Calculated properties

Cu<sub>2</sub>CaAs<sub>2</sub> [P-3m1, #164]; GGA-PBEsol (remark: without LO-TO splitting); highest-frequency Γ mode without LO–TO splitting 239 cm⁻¹
chalcopyrite GaCuS<sub>2</sub> [I-42d, #122], -3% axial strain in the [110] direction; GGA-PBEsol (remark: without LO-TO splitting); highest-frequency Γ mode without LO–TO splitting 364 cm⁻¹ [measured: unstrained GaCuS2 (chalcopyrite, I-42d): highest zone-centre phonon = 372 cm⁻¹ (Raman spectroscopy)]
CoAs<sub>2</sub> [P2<sub>1</sub>/c, #14]; GGA-PBEsol (remark: without LO-TO splitting); highest-frequency Γ mode without LO–TO splitting 331 cm⁻¹
OsSi<sub>4</sub>As<sub>4</sub> [P1, #1]; r²SCAN (remark: without LO-TO splitting); highest-frequency Γ mode without LO–TO splitting 453 cm⁻¹
ordered Hf<sub>0.25</sub>Zr<sub>0.75</sub>S<sub>0.25</sub>Te<sub>1.75</sub> [P3m1, #156]; r2SCAN+rVV10 (remark: without LO-TO splitting); highest-frequency Γ mode without LO–TO splitting 276 cm⁻¹
SnNa<sub>2</sub>STe<sub>2</sub> [P3m1, #156]; HSE (remark: without LO-TO splitting); highest-frequency Γ mode without LO–TO splitting 244 cm⁻¹
Ru, +2% axial strain in the [1-100] direction; GGA-PBEsol (remark: without LO-TO splitting); highest-frequency Γ mode without LO–TO splitting 266 cm⁻¹
Al<sub>2</sub>RuNb [P4/mmm, #123]; rev-vdW-DF2 (remark: without LO-TO splitting); highest-frequency Γ mode without LO–TO splitting 355 cm⁻¹
ordered Ga<sub>0.2</sub>Al<sub>0.8</sub>P [I-4, #82], (110) in-plane biaxial strain of -0.5%; GGA-PBEsol (remark: without LO-TO splitting); highest-frequency Γ mode without LO–TO splitting 440 cm⁻¹
ordered CuGaSe<sub>1.5</sub>S<sub>0.5</sub> [C2, #5], under 3 GPa; r²SCAN (remark: without LO-TO splitting); highest-frequency Γ mode without LO–TO splitting 348 cm⁻¹
ordered Ga<sub>0.75</sub>Al<sub>0.25</sub>As [P3m1, #156]; r²SCAN (remark: without LO-TO splitting); highest-frequency Γ mode without LO–TO splitting 372 cm⁻¹
Sc<sub>2</sub>CuPd [Fm-3m, #225]; GGA-PBEsol (remark: without LO-TO splitting); highest-frequency Γ mode without LO–TO splitting 243 cm⁻¹
Pd<sub>3</sub>Mo [P6<sub>3</sub>/mmc, #194]; GGA-PBEsol (remark: without LO-TO splitting); highest-frequency Γ mode without LO–TO splitting 236 cm⁻¹
ordered CGe<sub>0.5</sub>Si<sub>3.5</sub> [Imm2, #44]; r²SCAN (remark: without LO-TO splitting); highest-frequency Γ mode without LO–TO splitting 638 cm⁻¹
KN<sub>3</sub> [R-3m, #166]; PET-OMAD-S (machine-learned potential) (remark: without LO-TO splitting); highest-frequency Γ mode without LO–TO splitting 2140 cm⁻¹ [measured: KN3 (I4/mcm): highest zone-centre phonon = 2030 cm⁻¹ (powder, IR spectroscopy)]
GaRhHf<sub>2</sub> [P4/mmm, #123]; PET-OMAD-S (machine-learned potential) (remark: without LO-TO splitting); highest-frequency Γ mode without LO–TO splitting 181 cm⁻¹
ZnSe [R3m, #160], (0001) in-plane biaxial strain of +1%; GGA-PBEsol (remark: without LO-TO splitting); highest-frequency Γ mode without LO–TO splitting 232 cm⁻¹ [measured: unstrained ZnSe (zincblende, F-43m): highest zone-centre phonon = 207 cm⁻¹ (Raman scattering)]
Zr<sub>3</sub>Si<sub>4</sub>C<sub>7</sub> [R3m, #160]; r²SCAN (remark: without LO-TO splitting); highest-frequency Γ mode without LO–TO splitting 858 cm⁻¹
CSi<sub>5</sub> [P3m1, #156]; PET-OMAD-S (machine-learned potential) (remark: without LO-TO splitting); highest-frequency Γ mode without LO–TO splitting 727 cm⁻¹
β-W, (110) in-plane biaxial strain of +1.2%; MACE-MPA-0 (machine-learned potential) (remark: without LO-TO splitting); highest-frequency Γ mode without LO–TO splitting 181 cm⁻¹
ZnPdPtZr [Imm2, #44]; r²SCAN (remark: without LO-TO splitting); highest-frequency Γ mode without LO–TO splitting 188 cm⁻¹
ordered Sc<sub>3</sub>Pd<sub>2</sub>Al<sub>0.5</sub>In<sub>0.5</sub> [I4/mmm, #139]; GGA-PBEsol (remark: without LO-TO splitting); highest-frequency Γ mode without LO–TO splitting 273 cm⁻¹
LaGeN<sub>2</sub>F [Cmcm, #63]; HSE (remark: without LO-TO splitting); highest-frequency Γ mode without LO–TO splitting 992 cm⁻¹
ordered Sc<sub>0.5</sub>Al<sub>0.5</sub>N [P4/nmm, #129]; GGA-PBEsol (remark: without LO-TO splitting); highest-frequency Γ mode without LO–TO splitting 774 cm⁻¹
L12 AgCu3 [Pm-3m]; LDA (remark: without LO-TO splitting); highest-frequency Γ mode without LO–TO splitting 243 cm⁻¹
La<sub>2</sub>PTe [R-3m, #166], at the lattice parameters of La<sub>2</sub>AsTe; r²SCAN (remark: without LO-TO splitting); highest-frequency Γ mode without LO–TO splitting 237 cm⁻¹
AgSO4 [P-1], +3% biaxial strain in the (010) plane; r²SCAN (remark: without LO-TO splitting); highest-frequency Γ mode without LO–TO splitting 1110 cm⁻¹ [measured: unstrained AgSO4 (beta, monoclinic CuSO4-related, P21/c): highest zone-centre phonon = 1184 cm⁻¹ (powder, Raman spectroscopy)]
Cu<sub>2</sub>SrO<sub>2</sub> [I4<sub>1</sub>/amd, #141]; GGA-PBEsol (remark: without LO-TO splitting); highest-frequency Γ mode without LO–TO splitting 612 cm⁻¹
GaAg<sub>2</sub>Y<sub>3</sub> [P4/mmm, #123]; r²SCAN (remark: without LO-TO splitting); highest-frequency Γ mode without LO–TO splitting 157 cm⁻¹
HfKF<sub>5</sub> [Immm, #71]; r²SCAN (remark: without LO-TO splitting); highest-frequency Γ mode without LO–TO splitting 611 cm⁻¹
LaPtAu2 [I4/mmm]; PET-OMat-S (machine-learned potential) (remark: without LO-TO splitting); highest-frequency Γ mode without LO–TO splitting 140 cm⁻¹
Al<sub>2</sub>Pt<sub>5</sub>Sc [I4/mmm, #139]; PET-OMat-S (machine-learned potential) (remark: without LO-TO splitting); highest-frequency Γ mode without LO–TO splitting 346 cm⁻¹